In experiments on unstrained ZnO (zincite, P63mc), the electron mobility is 200 cm²/(V s) (lattice mobility). When wurtzite ZnO (+2.25% uniaxial strain along [0001]) is calculated with PBEsol on HSE06 bands+SOC, the directionally averaged electron mobility at room temperature is 320.2 cm²/(V s), the electron mobility along the stress direction at room temperature is 299.8 cm²/(V s) and the average electron mobility perpendicular to the stress at room temperature is 330.4 cm²/(V s).

When BeHgS2 (R3m) is calculated with PBEsol on HSE06 bands+SOC, the directionally averaged electron mobility at room temperature is 292.9 cm²/(V s), the basal-plane electron mobility at room temperature is 238.7 cm²/(V s), the electron mobility parallel to c at room temperature is 401.4 cm²/(V s), the electron mobility along the stress direction at room temperature is 401.4 cm²/(V s), the average electron mobility perpendicular to the stress at room temperature is 238.7 cm²/(V s) and the p-type carrier mobility at room temperature (orientational average) is 25.73 cm²/(V s).

Experimentally, BN (cubic, F-43m) has a hole mobility of 500 cm²/(V s) (5e+18 carriers per cm³, Hall mobility, p-type). Experimentally, unstrained BN (cubic, F-43m) has an electron mobility of 200 cm²/(V s) (300 K). We ran PBEsol on HSE06 bands+SOC on zinc-blende BN (+1% biaxial strain in the (001) plane) and found that its directionally averaged electron mobility at room temperature is 1086 cm²/(V s), its average electron mobility in the strained plane at room temperature is 1354 cm²/(V s), its μ_e,⊥(300 K) along the strain-plane normal is 551.5 cm²/(V s), its p-type carrier mobility at room temperature (orientational average) is 437.9 cm²/(V s), its average hole mobility in the strained plane at room temperature is 458.9 cm²/(V s) and its mobility of holes along the normal to the strained plane at room temperature is 396.0 cm²/(V s).

In the lab, Ge (Fd-3m) at ambient pressure shows an electron mobility of 3900 cm²/(V s) (295 K) and a hole mobility of 1900 cm²/(V s) (295 K). When alpha-Ge (at 1 GPa) is calculated with PBEsol on HSE06 bands+SOC, the directionally averaged electron mobility at room temperature is 3258 cm²/(V s) and the p-type carrier mobility at room temperature (orientational average) is 1900 cm²/(V s).

Measurements on ZnS (phase not stated) find an electron mobility of 140 cm²/(V s) (300 K, undoped). Measurements on unstrained ZnS (phase not stated) find a hole mobility of 10 cm²/(V s) (300 K, high-purity). When wurtzite ZnS (P63mc) (+1% biaxial strain in the (0001) plane) is calculated with PBEsol on HSE06 bands+SOC, the directionally averaged electron mobility at room temperature is 440.1 cm²/(V s), the average electron mobility in the strained plane at room temperature is 438.6 cm²/(V s), the μ_e,⊥(300 K) along the strain-plane normal is 443.2 cm²/(V s), the p-type carrier mobility at room temperature (orientational average) is 38.48 cm²/(V s), the average hole mobility in the strained plane at room temperature is 38.67 cm²/(V s) and the mobility of holes along the normal to the strained plane at room temperature is 38.08 cm²/(V s).

We ran PBEsol on HSE06 bands+SOC on InAlPAs (Pmm2) and found that its directionally averaged electron mobility at room temperature is 373.1 cm²/(V s), its average electron mobility in the strained plane at room temperature is 308.8 cm²/(V s), its μ_e,⊥(300 K) along the strain-plane normal is 501.9 cm²/(V s), its p-type carrier mobility at room temperature (orientational average) is 278.9 cm²/(V s), its average hole mobility in the strained plane at room temperature is 318.8 cm²/(V s) and its mobility of holes along the normal to the strained plane at room temperature is 199.3 cm²/(V s).

When AlBN2 (P-4m2) is calculated with PBEsol on HSE06 bands+SOC, the directionally averaged electron mobility at room temperature is 446.3 cm²/(V s), the basal-plane electron mobility at room temperature is 449.9 cm²/(V s) and the electron mobility parallel to c at room temperature is 439.1 cm²/(V s).

In experiments on unstrained AlAs (F-43m), the electron mobility is 280 cm²/(V s) (300 K, Hall mobility, highest experimental value). In experiments on unstrained AlAs (zincblende, F-43m), the hole mobility is 105 cm²/(V s). When zinc-blende AlAs (F-43m) (-2.4% biaxial strain in the (110) plane) is calculated with PBEsol on HSE06 bands+SOC, the directionally averaged electron mobility at room temperature is 491.0 cm²/(V s), the average electron mobility in the strained plane at room temperature is 302.2 cm²/(V s), the μ_e,⊥(300 K) along the strain-plane normal is 868.6 cm²/(V s), the p-type carrier mobility at room temperature (orientational average) is 388.3 cm²/(V s), the average hole mobility in the strained plane at room temperature is 526.6 cm²/(V s) and the mobility of holes along the normal to the strained plane at room temperature is 111.8 cm²/(V s).